Calculated properties

Q: What does r2SCAN give for MnP-type PtGe (space group Pnma)?
A: The incompressibility is 160 GPa.

Task: estimate the r2SCAN result for LiMnN (space group P4/nmm).
Answer: incompressibility 96 GPa

Task: estimate the r2SCAN+rVV10 result for YMoSe3 (space group R32).
Answer: formation enthalpy -1.20 eV atom⁻¹

Task: estimate the r2SCAN+rVV10 result for AcSbS3 (space group Pna21).
Answer: D_calc 5.57 g/cm³, energy above the lowest-energy combination of other phases 15 meV/atom and energy of cohesion 4.60 eV atom⁻¹

Q: What does r2SCAN give for NbV3Cr4Al4(01-14) (space group P-3m1)?
A: The E_surf is 2.05 J/m².

Task: estimate the r2SCAN result for YFeBe (space group Pnma) (treated as non-magnetic).
Answer: D_calc 5.49 g/cm³, energy of cohesion 3.89 eV atom⁻¹ and DOS(EF) 1.15 per eV per atom

Q: What does r2SCAN+rVV10 give for perovskite barium zirconium trisulfide (space group Pnma)?
A: The shear modulus G is 36 GPa and the Young's modulus (Y) is 95 GPa.
In experiments on it, the Young's modulus is 84.2 GPa (single crystal, nanoindentation).

Q: What does r2SCAN+rVV10 give for CuMoTe2S6 (space group Pca21)?
A: The total magnetic moment per atom is 0.00 μB/atom.